Computed values

1. TlGaTe$_2$ [I4/mcm]: HSE06 calculated smallest valence-to-conduction band separation at the same k-point 0.90 eV, calculated E$_g$^SOC 0.70 eV [experimental value: band gap 0.84 eV (thermal gap from electrical transport)]
2. GaSiCN [R3m]: r2SCAN net magnetization 0.00 Bohr magnetons per atom
3. HgVO$_3$ [P-1]: r2SCAN calculated smallest valence-to-conduction band separation at the same k-point 2.47 eV
4. Sc$_2$TiNb$_2$In [P4/mmm]: PBEsol shear modulus μ 35 GPa, Young's modulus E 93 GPa
5. CdZn$_2$TeI$_2$Br$_2$ [I-4m2]: r2SCANh formation enthalpy -0.82 eV/atom
6. ZnHfN2 [P3m1]: r2SCAN calculated density 9.37 g cm⁻³, E$_{compound}$ − E$_{competing}$ phases -69 meV atom⁻¹, energy of cohesion 5.53 eV/atom
7. Rb$_2$SiO$_3$ [P6$_3$/m]: r2SCAN net magnetization 0.00 Bohr magnetons per atom
8. 2H-MoS$_2$: r2SCAN+rVV10 formation enthalpy -0.99 eV/atom [experimental value: formation enthalpy -0.9539 eV/atom (molybdenite, C7, 298.15 K)]
9. MgNb$_4$O$_{10}$ [P1]: r2SCAN's bands fitted to HSE06's (with spin-orbit coupling) HSE06+SOC band gap of the bands used 1.25 eV
10. Tl$_{12}$CuIn$_{13}$Se$_{26}$ [R3]: r2SCAN bulk elastic modulus 43 GPa
11. YMg2Si2 [P4/mmm], (102) surface: r2SCAN specific surface energy 1.11 J m⁻²
12. ZrIr2CdBi2 [I-42d]: Meep, on r2SCAN+rVV10 ER of the wire-grid polarizer (WGP) at 248 nm 35.0 dB, WGP transmission T (λ = 248 nm) 45 %
13. chalcopyrite MgSiP$_2$: G0W0@r2SCAN calculated G0W0+SOC direct band gap 2.34 eV, lowest direct bandgap relative to the fundamental bandgap (one-shot GW with spin-orbit interaction) 0.00 eV
14. spinel ZnGa2O4 [Fd-3m], temperature: 300, bands: hse06, carriers: electrons, doping: 19: derived from HSE06 and from r2SCAN's bands fitted to HSE06's (with spin-orbit coupling) calculated E$_g$^SOC 4.40 eV
15. TlHoSe2 [R-3m]: a model fitted to full electron-phonon transport (PBEsol, on bands fitted to HSE06's) optimized power factor S²σ for electron doping (directional mean, model calibrated on full matrix elements) 13 μW/(cm K²)
16. Ti$_2$Ta$_3$V$_3$O$_{16}$ [P-1]: HSE06, on the structure from r2SCAN, of the electrons alone, at long wavelengths refractive index n 2.329, birefringence Δn 0.131